DFT results

DFT (PBE) predicts that rock-salt ThSe has a net magnetization of 0.00 μB per atom.
DFT (r2SCAN) gives Ru5Ir3B4 [P-6m2] a ρ of 13.61 g/cm³, a decomposition energy ΔEd (compound minus competing phases) of 56 meV atom⁻¹, a cohesive energy of 6.66 eV atom⁻¹ and a N(EF) of 0.52 per eV per atom.
r2SCAN+rVV10 gives gamma''-NbNi3 [I4/mmm] a cell volume per atom of 11.9 Å^3/atom. Measurements on it find a volume of 12.14 Å³/atom (diffraction).
r2SCAN+rVV10 predicts that BaLaI5 [P21/m] has a formation enthalpy of -1.85 eV atom⁻¹.
DFT (r2SCAN) gives the MgF2 (10-11) surface [P-31m] a surface energy σ of 0.72 J/m2.
hybrid DFT (HSE06) predicts that PbYF7 [P21] has a calculated smallest direct band-gap energy Eg,dir of 5.16 eV.
DFT (r2SCAN) predicts that ThIrGa3 [I4mm] has a formation enthalpy of -0.73 eV atom⁻¹.
DFT (r2SCAN) gives MgZrN2 [P3m1] a cell volume per atom of 12.7 Å^3/atom.